Within HSE12s, the (100) surface of BaSF (space group C2/m) (8.8 Å film) is found to have a calculated lowest direct bandgap of 2.819 eV. When bulk BaSF (C2/m) is measured, the band gap is 2.7 eV (optical reflectance).
A neutral Fe-on-Co antisite (14-fold site) in FeCoAl (space group P3m1) (36-atom cell) was studied in PBEsol, where its mean density of states in a window of roughly ±0.4 eV centred on EF equals 0.767 states/eV per atom, its spin polarization near the Fermi level equals 5.45 %, its total magnetization of the cell equals 27.14 Bohr magnetons and its largest single-site spin moment (m_max) equals 2.510 Bohr magnetons.